First-principles data

With r²SCAN+SOC, we obtain for SrBeGe2O6 (C2/c) a valence spin splitting of 0.00 meV, a valence spin splitting coefficient α of 0.00 eV Å, a conduction spin splitting of 0.00 meV and a conduction spin splitting coefficient α of 0.00 eV Å.
With r²SCAN+rVV10, we obtain for C14S4F8 (P21/c, #14) a volume of 13 Å³ per atom. As measured, it has a volume of 14.04 Å³/atom (293 K, diffraction).